At the WC level, Cd4 S1 Sn1 Te4 (R-3m) shows a density of states within about 0.2 eV of the Fermi level of 0.159 states/eV per atom.

At the DFT-PBEsol level, ordered Cd0.75Zn0.25 (Fm-3m) shows a density of 8.428 g/cm³, a mean distance to the nearest neighbour of 2.953 Å, a lattice constant a of 6.821 Å and a mean distance from the Cd site to its 8 nearest neighbours of 2.953 Å.

According to GLLB-SC, orpiment (As2S3) has a theoretical band gap of 3.14 eV. Measurements on it find a band gap of 2.7 eV (monoclinic alpha (orpiment), optical absorption).

At the DFT-r2SCAN level, F6 Mg1 Mo1 (P-31c) (-0.8% biaxial strain in the (0001) plane) shows a volume of 12.5 Å³/atom.

At the DFT-r2SCAN level, As6 Ca4 Cu8 Ga1 Ge1 (I-42m) shows a density of 6.023 g/cm³, a mean distance to the nearest neighbour of 2.560 Å, a lattice constant a of 5.792 Å, a lattice constant c of 20.72 Å and a mean distance from the Ga site to its 4 nearest neighbours of 2.491 Å.

According to MACE-MPA-0 (machine-learned potential), Fe5Co6Pb (Immm) has a volume of 12.5 Å³/atom.

According to optPBE-vdW, CaCd (Pnma) has a formation energy of -0.36 eV/atom.

At the OFR2 level, Nb3P4 (Immm) shows a volume of 15.4 Å³/atom.